According to B3PW91, Cd2 Hg2 Te5 Zn1 (space group I4̄m2) has a calculated direct gap E_g,dir of 1.101 eV.

In the lab, unstrained MgGeO3 (Pbca) shows an optical gap of 5.68 eV (polycrystal, 295 K, diffuse reflectance). At the r²SCAN level, ilmenite-type magnesium metagermanate (space group R3̄) (+1% [0001] uniaxial strain) shows a calculated direct gap E_g,dir of 4.914 eV.

At the PBE0 level, Be1 Mg3 N2 O1 (space group P4/mmm) shows a calculated direct gap E_g,dir of 3.269 eV.

According to LDA, Pb3 S4 Se2 Sn3 (space group P3m1) (-1% [112̄0] uniaxial strain) (remark: doubtful: the cells may differ in a second way, such as a distortion that only some of them made, so their differences needn't come from the stated change) has a calculated direct gap E_g,dir of 0.256 eV.

According to TPSSh, beta-tellurium(VI) oxide (-2.4% [0001] uniaxial strain) has a calculated direct gap E_g,dir of 2.627 eV.

At the TM level, scheelite zirconium orthogermanate ((001) biaxial strain, ε = -1%) shows a calculated direct gap E_g,dir of 4.386 eV.

According to HSE12, Hf2ZrSe4Te2 (space group C2/m) has a calculated direct gap E_g,dir of 0.935 eV.

According to GGA-PBEsol, Al3 B1 In1 P5 (space group R3m) has a calculated direct gap E_g,dir of 0.241 eV.

According to mBJ, M'-type lutetium orthotantalate has a calculated direct gap E_g,dir of 5.624 eV.

At the HSE level, Pb4 S5 Zn1 (space group R3̄m) (at the lattice parameters of Pb₄CdS₅) shows a calculated direct gap E_g,dir of 0.973 eV.

According to evGW0@r2SCAN, Cs2 Pd1 S2 (space group Cmc2₁) (biaxially strained by -3.6% in the (100) plane, cell otherwise fixed) has a calculated direct gap E_g,dir of 2.968 eV.

At the GGA-PBEsol level, ZnWO4 (space group P2/c) (+2% uniaxial strain along [001], other dimensions held) shows a calculated direct gap E_g,dir of 2.828 eV.

According to HSE, Cl2 Rb1 (space group I4/mmm) ((110) biaxial strain, ε = +1.5%) has a calculated direct gap E_g,dir of 4.297 eV, a strain energy per atom of 1.047 meV/atom and an average in-plane stress (tensile positive) of 0.280 GPa.

According to HSE06+D3, InSbTe3 (space group Cmc21) has a calculated direct gap E_g,dir of 1.215 eV.

At the HSE level, N2 Sc1 Y1 (space group C2/m) (ε = -4.5% along [010], all other strain components zero) shows a calculated direct gap E_g,dir of 1.363 eV.

At the HSE level, Ba1 Ge1 O6 Os1 (space group P312) shows a calculated direct gap E_g,dir of 1.498 eV.

According to DD-r2SCANH+SOC, C5H4I2OS2 (space group C2/c) has a calculated direct gap E_g,dir of 3.679 eV.

At the r²SCAN level, Au1 Cs1 Se2 (space group P4/mbm) (2 GPa) shows a calculated direct gap E_g,dir of 1.430 eV.

At the HSE level, caesium calcium iodide (space group Cmcm) shows a calculated direct gap E_g,dir of 4.707 eV.

As measured, unstrained InSe (P63/mmc) has a band gap of 1.34 eV (12 K, photoluminescence). At the HSE06+D3 level, β-indium(II) selenide (under +3.38% shear between [112̄0] and [11̄00]) shows a calculated direct gap E_g,dir of 1.260 eV, a strain energy per atom of 2.533 meV/atom and a shear stress component of 0.794 GPa.

According to HSE, Ba1 Bi1 Cu1 S2 Se1 (space group Cmcm) has a calculated direct gap E_g,dir of 2.239 eV.

Measurements on BaZrS3 (Pnma) find a Young's modulus of 84.2 GPa (single crystal, nanoindentation). Measurements on BaZrS3 (distorted perovskite, Pnma) find a band gap of 1.7 eV (powder, photoluminescence and diffuse reflectance). According to HSE, barium zirconium trisulfide (space group I4/mcm) has a calculated direct gap E_g,dir of 1.798 eV, a polycrystalline shear modulus in the Voigt-Reuss-Hill approximation of 35.64 GPa, a Young's modulus (Voigt–Reuss–Hill average) of 92.49 GPa, an elastic stiffness coefficient c11 of 115.9 GPa, an elastic stiffness coefficient c12 of 46.72 GPa and an elastic stiffness coefficient c13 of 52.62 GPa.

In experiments on Bi1 Cs1 S2 (β, CsSbS2 type, P21/c), the band gap is 1.43 eV. According to GW (G0W0@r2SCAN), Bi1 Cs1 S2 (space group R3m) has a calculated direct gap E_g,dir of 2.412 eV.

According to GFN1-xTB (tight binding), O8 Sn1 Ti3 (space group Immm) has a calculated direct gap E_g,dir of 1.699 eV.

At the GW (G0W0@r2SCAN) level, Ca1 S4 Sr1 (space group P4/nbm) shows a calculated direct gap E_g,dir of 3.094 eV and a median of the optical transition energies of 7.899 eV.

Experiment gives CdSe (F-43m) a band gap of 1.7 eV (sphalerite, 300 K, direct). At the GW (G0W0@PBE) level, zinc-blende cadmium(II) selenide shows a calculated direct gap E_g,dir of 1.187 eV.

At the HSE level, magnesium pyrovanadate (space group P1̄) (ε = +1% along [010], all other strain components zero) shows a calculated direct gap E_g,dir of 4.617 eV, a hole effective mass (harmonic mean over directions) of 3.267 m₀, a strain energy per atom of 0.516 meV/atom and a uniaxial normal stress (compression negative) of 1.352 GPa.

According to HSE06+D3, C₇H₈N₄Te (space group P2₁) (3 GPa) has a calculated direct gap E_g,dir of 1.877 eV.

At the sX-LDA level, Mo1 S5 Te1 W2 (space group P3m1) shows a calculated direct gap E_g,dir of 1.139 eV.

At the DSH level, Ag1 Al1 Mg2 Te4 (space group I4̄2m) ((100) biaxial strain, ε = -0.5%) shows a calculated direct gap E_g,dir of 2.967 eV.

According to SCAN+rVV10, Ba3 In1 La3 O9 (space group R3) has a calculated direct gap E_g,dir of 3.157 eV.

At the AM05 level, B1 Ga1 In2 P4 (space group I4̄2m) (at the lattice parameters of In₂GaBAs₄) shows a calculated direct gap E_g,dir of 0.255 eV.